Crystal; Symmetry; System; Theory; Result; experiment
zinc sulfide; -; film with its surfaces parallel to the (10-10) planes, thickness ~10 Å, Te replacing the outermost S atoms; r²SCAN; electron affinity (EA) 3.23 eV; -
full-Heusler Ni2MnSb; -; (110) face, 8.4 Å thick film; PBEsol; net spin moment 1.02 μ_B/atom; -
rhombohedral WZrCO; #160; -; PBEsol; "cell length a 3.135 Å; unit cell dimension c 16.41 Å"; -
trigonal Sn2SSeTe2; #156; neutral tin antisite on the tellurium site (site 2 of 2), 24-atom host supercell; PBE+D3(BJ); density of states within about 0.4 eV of the Fermi energy 0.445 states/eV per atom; -
rhombohedral In5P3AsSb; #160; (11-20) face, 6.5 Å thick film; PBE; E_vac − E_VBM 5.02 eV; -
tantalum disilicide; -; film with its surfaces parallel to the (0001) planes, thickness ~9 Å, W replacing the outermost Ta atoms; LDA; density of states within about 0.2 eV of the Fermi energy 0.600 states/eV per atom; -
tetragonal ZrHfSi2O8; #82; indium-for-silicon substitution (site 1 of 2), sublattice concentration 1/4; LAK; "total spin magnetic moment of the cell 1 μ_B; maximum site-projected spin moment 0.105 μ_B"; -
wurtzite CdTe; P63mc; (10-10) surface, 15.8 Å film; PBEsol; theoretical Eg^dir 1.100 eV; CdTe (P63mc): band gap 1.47 eV (film, UV-Vis absorption)